DFT results

formula & space group & system & theory & remark & result & measured \\
\hline
MnSe & #166 & under biaxial strain of +2% in the (0001) plane, other dimensions fixed & GGA-PBE & - & largest spin moment on one atom 4.098 μB; energy relative to the unstrained cell 6.361 meV/atom; mean in-plane stress, positive in tension 2.944 GPa & - \\
Rb$_2$K$_2$Ni$_3$O$_6$ & #12 & - & r²SCAN & - & largest spin moment on one atom 0.500 μB & - \\
Ba$_2$ZnCoP$_3$ & #12 & - & GGA-PBE & - & largest spin moment on one atom 0.000 μB & - \\
LiCuMnO3 & C2/m & - & PBE+U & - & largest spin moment on one atom 3.800 μB & - \\
Na$_4$CoP$_2$O$_8$ & #2 & - & PBE+U & - & largest spin moment on one atom 2.730 μB & - \\
K2IrF6 & P-3m1 & - & r²SCAN & - & largest spin moment on one atom 0.520 μB; density of states within about 0.2 eV of the Fermi level 0.788 states/eV per atom; spin polarisation near the Fermi level -99.91 % & - \\
NaV2O5 & Pmmn & started as Pmmn & GGA-PBEsol & - & largest spin moment on one atom 0.534 μB; energy relative to the Cmcm structure -31.43 meV/atom & - \\
Sr2GaMnO5F & Pmmm & - & GGA-PBE & not the ground state & largest spin moment on one atom 2.362 μB & - \\
MnGa$_4$ & #229 & - & GGA-PBE & - & largest spin moment on one atom 1.093 μB & ordered moment = 0.8 μB (for Mn, at 1.5 K, by neutron powder diffraction, on a polycrystal) \\
K$_6$FeBi$_5$ & #59 & - & GGA-PBE & - & largest spin moment on one atom 2.820 μB & - \\
Ni$_2$HfTiO$_6$ & #146 & +1.6% biaxial strain parallel to (0001) & r²SCAN & - & largest spin moment on one atom 1.667 μB & - \\
PdCo2Si3 & P4mm & - & LDA & - & largest spin moment on one atom 0.164 μB & - \\
MnFeO$_3$ & #161 & P = 6 GPa & r²SCAN & - & largest spin moment on one atom 2.879 μB & - \\
FeInO$_2$Cl$_2$ & - & 2D form & GGA-PBE & - & largest spin moment on one atom 4.151 μB & - \\
Li$_4$MnTeO$_6$ & #5 & - & PBE+U & - & largest spin moment on one atom 4.590 μB & - \\
Tl$_2$AuCoF$_6$ & #2 & - & r²SCAN & - & largest spin moment on one atom 2.820 μB & - \\
Co$_3$O$_4$ & #227 & - & HSE & - & largest spin moment on one atom 2.634 μB & ordered moment = 3.26 μB (for Co²⁺ on the tetrahedral site, at 4.2 K, by neutron diffraction) \\
DyTaO$_4$ & #13 & - & GGA-PBEsol & not the ground state & largest spin moment on one atom 4.843 μB & - \\
PbBi$_2$V$_2$O$_9$ & #36 & - & PBE+U & - & largest spin moment on one atom 0.000 μB & - \\
SrCr$_4$O$_7$ & #15 & - & PBE+U & - & largest spin moment on one atom 2.970 μB & - \\
SrMnAsBi & I4/mmm & - & r²SCAN & - & largest spin moment on one atom 3.986 μB & - \\
cubic SrRuO3 & Pm-3m & at 7.5 GPa & HSE & - & largest spin moment on one atom 1.112 μB & SrRuO3 (perovskite, Pnma) at ambient pressure: ordered moment = 1.4 μB (for Ru, neutron diffraction) \\
EuGa3Al & I4mm & +0.8% uniaxial strain along [001] & GGA-PBE & - & largest spin moment on one atom 6.556 μB; energy relative to the unstrained cell 0.262 meV/atom; uniaxial stress, positive in tension 0.643 GPa & - \\
β-Mn$_2$V$_2$O$_7$ & - & - & PW91 & - & largest spin moment on one atom 4.148 μB & Mn2V2O7 (alpha, triclinic, P-1): ordered moment = 5.19 μB (single crystal, for Mn, 4 K, single-crystal neutron diffraction refinement) \\